Calculated properties

- Sr₂GeO₄ in #11: r2SCAN meta-GGA formation energy from the elements -2.68 eV atom⁻¹
- hcp Li: DFT-LDA volume 19.1 A^3/atom; vs lab value: volume = 21.34 Å³/atom (78 K, diffraction)
- BaVNiSb2 in I-4m2: mBEEF net magnetization 0.31 Bohr magnetons per atom
- In2Ga2AsP3 in R3m: HSE06 hybrid DFT volume 23.9 A^3/atom
- Mg₂Pb₂S₃Se in #160: PET-OMat-S (machine-learned potential) volume 29.7 A^3/atom
- Al₆P₅Sb in #156: GFN1-xTB (tight binding) elastic stiffness constant C44 17.88 GPa, ν (Hill average) 0.366, empirical Vickers hardness estimate 3.145 GPa, isotropic aggregate V_P 5.967 km s⁻¹, polycrystalline transverse sound velocity 2.745 km s⁻¹, θ_D^el 328.9 K
- ordered Ge₀.₇₅Si₀.₂₅ in #115: PET-OMAD-S (machine-learned potential) volume 22.0 A^3/atom
- Rb₂Te₅ in #12: r2SCAN meta-GGA formation energy from the elements -0.65 eV atom⁻¹
- MgSnN₂ in #156: PET-OMAD-S (machine-learned potential) Hill shear modulus 59.60 GPa, Young's modulus (Voigt–Reuss–Hill average) 153.7 GPa, elastic stiffness constant C11 221.5 GPa, elastic stiffness constant C12 96.21 GPa, elastic stiffness constant C13 65.23 GPa, elastic stiffness constant C33 203.7 GPa
- SrMgZn₂Ge₂ in #164, -0.8% (0001) biaxial strain: SOGGA volume 19.8 A^3/atom
- ScPd₂ZnGa₂ in #164: HSE06 hybrid DFT D(E) averaged from about 0.2 eV below to about 0.2 eV above E_F 0.420 states/eV per atom
- ordered Hf₀.₅Ti₀.₅N in #164: r2SCAN meta-GGA ab-plane electron-phonon resistivity at 300 K 40.48 μΩ-cm, c-axis electron-phonon resistivity at 300 K 11.68 μΩ-cm, e-ph coupling constant 0.477, mean free path of electrons at 300 K 6.058 nm
- Ba2LuVO6 in Fm-3m: r2SCAN meta-GGA electron effective mass 0.96 m₀
- GaPS₂Se₂ in #1: DFT (PBEsol) B_0 23 GPa
- LiAgTe in P-6m2: vdW-DF3-opt2 (remark: without LO-TO splitting) maximum zone-center phonon frequency (no LO-TO splitting) 165 1/cm
- Zn₃SbI₃ in #6: PET-OMAD-S (machine-learned potential) formation energy from the elements -0.45 eV atom⁻¹
- LaYGa₂ in #38: HSE06 hybrid DFT calculated energy gap 0.00 eV
- MgCdZn₄O₆ in #25: r2SCAN meta-GGA (remark: without LO-TO splitting) maximum zone-center phonon frequency (no LO-TO splitting) 612 1/cm
- In₃BN₂P₂ in #115: r2SCAN+rVV10 D(E) averaged from about 0.2 eV below to about 0.2 eV above E_F 0.098 states/eV per atom
- TaSn₃S₅Se₃ in #6: DFT (PBEsol) D(E) averaged from about 0.4 eV below to about 0.4 eV above E_F 0.193 states/eV per atom
- MnV2O4 in Fd-3m, on the lattice of ZnV2O4: r2SCAN meta-GGA net magnetization 1.29 Bohr magnetons per atom; vs lab value: unstrained MnV2O4 (spinel, Fd-3m): saturation moment per atom = 0.293 μB (4 K)
- CsLi2ScBr6 in R-3: DFT (PBEsol) wavenumber of the lowest-lying optical phonon at the Brillouin zone centre (negative if imaginary) 32.99 1/cm, ε_∞ (isotropic average) 3.071, mean long-wavelength refractive index 1.752, birefringence (n_e − n_o) -0.143
- Mo₂WRuCN in #5: r2SCAN meta-GGA average distance from W to its 3 nearest neighbors 2.105 Å
- CoNiCu₄ in #123: PBEsol+SOC net magnetization 0.27 Bohr magnetons per atom
- Ag₂InGaS₄ in #121: HSE06 hybrid DFT calculated energy gap 1.56 eV
- Ba2CuNiO4 in C2/m, -3% biaxial strain in the (001) plane: DFT (PBEsol) wavenumber of the lowest-lying optical phonon at the Brillouin zone centre (negative if imaginary) 31.06 1/cm
- Sc₃AlO₆ in #164: mTASK m_h* (harmonic average over directions) 1.017 m₀
- Li₂TeIBr₅ in #8, uniaxially strained by -1% along [100]: PET-OMat-S+D3(BJ) (machine-learned potential) volume 28.3 A^3/atom
- ZrO2 in P42/nmc, -1% uniaxial strain along [001]: HSE06 hybrid DFT calculated energy gap 5.64 eV; vs lab value: unstrained ZrO2 (tetragonal, P42/nmc): band gap = 5.8 eV
- Zn₂HfO₄ in #12, under biaxial strain of +1% in the (010) plane, other dimensions fixed: HSE06 hybrid DFT mean NN distance 1.965 Å, minimum first-shell distance around Zn 1.917 Å, distance from zinc to the furthest atom in its first coordination sphere 2.070 Å
- TiCr₅ in #12: r2SCAN-L formation energy from the elements 0.07 eV atom⁻¹
- rock-salt ScN, under biaxial strain of +3% in the (110) plane, other dimensions fixed: optB88-vdW wavenumber of the lowest-lying optical phonon at the Brillouin zone centre (negative if imaginary) 191.2 1/cm